First-principles data

ZrNF (space group F-43m) was studied in DFT-PBE, where its volume equals 12 Å^3/atom.

Ga₃Al₂PAs₄ (space group R3m) was studied in DFT-PBE, where its volume equals 23 Å^3/atom.

Within DFT-PBEsol, BaYMn₂O₅ (space group P4/mmm) (spin-restricted) is found to have a volume of 12 Å^3/atom. Measurements on BaYMn2O5 (P4/nmm) find a volume of 13.08 Å³/atom (diffraction).

AlSb (space group Cmcm) (-3% [010] uniaxial strain) was studied in DFT-PBEsol, where its volume equals 23 Å^3/atom. Measurements on unstrained AlSb (F-43m) find a volume of 28.86 Å³/atom (diffraction).